First-principles data

r²SCAN predicts that AsCa₂Li₂P [P6̄m2] has a formation energy from the elements of -1.19 eV atom⁻¹. PBEsol gives FeIrSe₆Sr [P312] a formation energy from the elements of -0.48 eV atom⁻¹. WC gives CdInN₄PZn [Pc] (remark: doubtful: it includes the strain energy of another functional's geometry) a formation energy from the elements of -0.40 eV atom⁻¹. PBEsol predicts that AgMg₄Pd [P4/mmm] has a formation energy from the elements of -0.33 eV atom⁻¹. PET-OMat-S (machine-learned potential) predicts that HfSiTa [P4/nmm] has a formation energy from the elements of -0.63 eV atom⁻¹. PET-OMat-S (machine-learned potential) predicts that Al2AsP [R3m] has a formation energy from the elements of -0.55 eV atom⁻¹. r2SCAN+rVV10 predicts that IrPdCuAl [F-43m] has a formation energy from the elements of -0.52 eV atom⁻¹. PET-OMat-S (machine-learned potential) gives V3Ge2Sn [Imm2] (remark: doubtful: it relaxed to a cell whose proportions differ from the given one's by over 8%) a formation energy from the elements of 0.18 eV atom⁻¹. PBEsol+SOC gives Ag₃Cd [Pm3̄m] a formation energy from the elements of -0.06 eV atom⁻¹. PBEsol predicts that Ni2CuIn [I4/mmm] has a formation energy from the elements of -0.09 eV atom⁻¹. TM predicts that Ga₂O₅Pb₂ [Ima2] has a formation energy from the elements of -1.54 eV atom⁻¹. HSE06 gives Li₂Nb₂SSe₃ [P3m1] a formation energy from the elements of -1.30 eV atom⁻¹. LDA gives Cu2ZnPbS4 [I-42m] (remark: doubtful: it includes the strain energy of another functional's geometry) a formation energy from the elements of -0.45 eV atom⁻¹. BEEF-vdW gives LiNaSe₂ [P6̄m2] a formation energy from the elements of -0.86 eV atom⁻¹. r2SCAN+D3(BJ) gives CaSe3 [Aea2] (remark: doubtful: it includes the strain energy of another functional's geometry) a formation energy from the elements of -1.06 eV atom⁻¹. PBEsol predicts that kesterite BeCu₂Se₄Sn has a formation energy from the elements of -0.39 eV atom⁻¹. PBEsol predicts that NP₅Rb₂ [Fmmm] has a formation energy from the elements of 0.09 eV atom⁻¹. PBEsol predicts that AsGa₃InSb₃ [P3m1] has a formation energy from the elements of -0.10 eV atom⁻¹. PET-OMat-S (machine-learned potential) predicts that BaZrN2 [P4/nmm] has a formation energy from the elements of -1.35 eV atom⁻¹. LDA gives Ba₂Br₆Ca [R3̄m] a formation energy from the elements of -2.37 eV atom⁻¹. LDA gives Ga₄GeSiTe₂ [I4̄] a formation energy from the elements of -0.13 eV atom⁻¹. LDA predicts that MgSe₃Sn₂TeZn [Cm] has a formation energy from the elements of -0.53 eV atom⁻¹. WC predicts that Br₄IInK₄ [I4/m] (remark: doubtful: it includes the strain energy of another functional's geometry) has a formation energy from the elements of -1.57 eV atom⁻¹. r2SCAN+rVV10 predicts that InNi₂Ti [Fm3̄m] has a formation energy from the elements of -0.39 eV atom⁻¹. When it is measured, the formation enthalpy is -114 kJ/mol (298 K, direct reaction calorimetry). HSE06 gives S₂SeSn₂Te [P3m1] (remark: doubtful: it includes the strain energy of another functional's geometry) a formation energy from the elements of -0.28 eV atom⁻¹. vdW-DF2 predicts that BaSnSr [F4̄3m] has a formation energy from the elements of -0.62 eV atom⁻¹. RPA@r2SCAN gives half-Heusler BiCoHf a formation energy from the elements of -0.38 eV atom⁻¹. LDA gives Ge₂Si₃ [Imma] (remark: doubtful: it includes the strain energy of another functional's geometry) a formation energy from the elements of 0.02 eV atom⁻¹. WC predicts that B₄HfZr [Pmmm] has a formation energy from the elements of -1.07 eV atom⁻¹. rev-vdW-DF2 predicts that TaIr [Pnma] has a formation energy from the elements of -0.58 eV atom⁻¹. HSE06 gives AgAlF₆Na [C2] a formation energy from the elements of -2.58 eV atom⁻¹. LDA gives WVS2Se2 [P3m1] (remark: doubtful: it includes the strain energy of another functional's geometry) a formation energy from the elements of -0.84 eV atom⁻¹.